Simulation summary

Within LAK, tetragonal MgAg₂Sn (P4/mmm) (remark: doubtful) is found to have a mean Fermi velocity of 10.70 10⁵ m/s.
orthorhombic MnNi (Cmmm) was studied in MEAM (force field) (remark: without LO-TO splitting), where its top optical phonon equals 274 cm-1.
Within OFR2, tetragonal Hf₄CN₃ (I4/mmm) is found to have a volume of 12 Å³/atom.
Within DFT-LDA, Sc2O3 (P63/mmc) (remark: without LO-TO splitting) is found to have a top optical phonon of 685 cm-1. In the lab, Sc2O3 (Ia-3) shows a highest zone-centre phonon of 669 cm⁻¹ (powder, Raman).
Within r2SCAN+SOC, Al3SeS (P2/m) is found to have an energy of formation of -0.4 eV/atom.
Within DFT (PBEsol), tetragonal CaSnSe₂ (P4/mmm) (remark: doubtful) is found to have an energy of mixing from SnSe and CaSe in the Fm-3m structure of -4.884 meV/atom.
Within r2SCAN meta-GGA, β-Co2As2O7 (C2/m) (at 15 GPa) (remark: doubtful: the cells may be in different spin or electronic states, so their differences needn't come from the stated change) is found to have a lowest optical phonon at the zone centre (negative if imaginary) of -149.1 cm⁻¹.
Within HSE06+D3(BJ), orthorhombic copper germanate (Pmma) (under uniaxial strain of -1.5% in the [010] direction, other dimensions fixed) (remark: not the ground state) is found to have a largest spin moment on one atom of 0.775 μB, an energy relative to the unstrained cell of 2.991 meV/atom and a uniaxial stress, positive in tension of -5.492 GPa.